When Zr₃Al₂ (P4₂/mnm, no. 136) is calculated with r2SCAN, the bulk modulus B is 111 GPa.
When BaSrBiNbO₆ (P222, no. 16) is calculated with r2SCAN, the enthalpy of formation is -2.68 eV/atom.
We ran r2SCAN on Nb₆Ni₁₆Si₇ G phase and found that its first-neighbor distance r(Ni–Si) is 2.26 angstrom and its first-neighbor distance r(Nb–Ni) is 2.69 angstrom.
We ran r2SCAN on ScHfNi (Pnma, no. 62) and found that its λ at the reflectance dip is 450 nm and its R_min at the reflectivity dip is 43 %.
We ran r2SCAN+rVV10 on Ra₂NH (P3̄m1, no. 164) and found that its theoretical bandgap energy is 1.34 eV.
When MnRhAs (P-62m) is measured, the bulk modulus is 117.2 GPa (high-pressure X-ray diffraction). We ran r2SCAN on MnRhAs (P6̄2m, no. 189) and found that its shear modulus is 52.4 GPa, its Young's modulus (Y) is 140 GPa, its Poisson's coefficient ν is 0.34, its mass per unit volume is 8.58 g/cm^3, its B is 146 GPa and its universal anisotropy index A^U is 0.03.
We ran r2SCAN on Pb₂PuO₅ (C2/m, no. 12) and found that its modulus of the Pu atomic spin moment with SO coupling is 1.68 μ_B.
When Cr2TiTe6 (C2/m) is calculated with r2SCAN+rVV10, the volume is 27.1 Å³ per atom.